Computed values

YNbO4 in P2_1, #4
functional: PBE0@PBE
calculated band gap: 5.56 eV
observed: YNbO4 (C2/c): optical gap 4.4 eV (at an unstated temperature, from Tauc plots of transmittance, on a single crystal)

CdCl2-type CoCl2 in R-3m, #166, two-dimensional crystal, 1L
functional: PBE
calculated band gap: 0.31 eV
observed: CoCl2 (R-3m): band gap 3.9 eV (film, 1 layer, scanning tunnelling spectroscopy at low temperature)

ZrWC2, thin film exposing the (11-20) face, thickness ≈ 9 Å, indices referred to the ordered cell
functional: LDA
calculated band gap: 0.00 eV

Bi2O2ClBr in P2_1/m, #11
functional: HSE06@PBE
calculated band gap: 3.25 eV